Computed values

Q: What does MACE-MPA-0 (machine-learned potential) give for YGa2N3 (P-3m1)?
A: The average volume per atom is 11.3 Å^3/atom.

Task: estimate the PET-OMat-S (machine-learned potential) result for full-Heusler AlCo₂Cr (+2.4% biaxial strain in the (001) plane).
Answer: average volume per atom 11.8 Å^3/atom

Task: estimate the vdW-DF-cx result for elemental ruthenium (at 4 GPa).
Answer: average volume per atom 13.2 Å^3/atom
In the lab, Ru (P63/mmc) at ambient pressure shows a volume of 13.57 Å³/atom (diffraction).

Task: estimate the DFT (LDA) result for HgZnSeTe (R3m).
Answer: average volume per atom 27.6 Å^3/atom

Q: What does non-SCC DFTB (tight binding) give for silicon(IV) oxide (I4/mmm) (-1% uniaxial strain along [100])?
A: The average volume per atom is 16.6 Å^3/atom.
As measured, unstrained SiO2 (P3121) has a volume of 12.56 Å³/atom (diffraction).

Q: What does DFT-PBEsol give for Zn₂CdS₂Se (P3m1)?
A: The average volume per atom is 22.1 Å^3/atom.

Q: What does MACE-MPA-0 (machine-learned potential) give for Au₄BaAs₂ (R3̄m)?
A: The average volume per atom is 22.7 Å^3/atom.

Task: estimate the PBE+D3(BJ) result for berndtite (stannic sulfide) (P3̄m1) (-1% uniaxial strain along [11-20]).
Answer: average volume per atom 22.5 Å^3/atom

Q: What does DFT-r2SCAN give for SbBN₂ (P3m1) (at 4 GPa)?
A: The average volume per atom is 10.4 Å^3/atom.

Task: estimate the MACE-MPA-0 (machine-learned potential) result for InAuTe₂ (P6̄m2) (at 2 GPa).
Answer: average volume per atom 34.1 Å^3/atom

Q: What does DFT (LDA) give for AsGaSe₂Te (R3m)?
A: The average volume per atom is 22.5 Å^3/atom.

Task: estimate the SevenNet-l3i5 (machine-learned potential) result for ordered LiCl₀.₅Br₀.₅ (P3m1).
Answer: average volume per atom 23.5 Å^3/atom

Q: What does DFT-PBEsol give for ordered Sc₀.₅In₀.₅N (P3m1) (at 5 GPa)?
A: The average volume per atom is 14.3 Å^3/atom.

Q: What does DFT-PBE give for Al₃Ni₂₀B₆ (Fm3̄m)?
A: The average volume per atom is 9.9 Å^3/atom.

Task: estimate the DFT-PBEsol result for tr6-calcium disilicide.
Answer: average volume per atom 21.3 Å^3/atom
Measurements on CaSi2 (P-3m1) find a volume of 22.25 Å³/atom (diffraction).

Task: estimate the DFT-PBE result for MoReNa₂O₆ (R3̄).
Answer: average volume per atom 11.7 Å^3/atom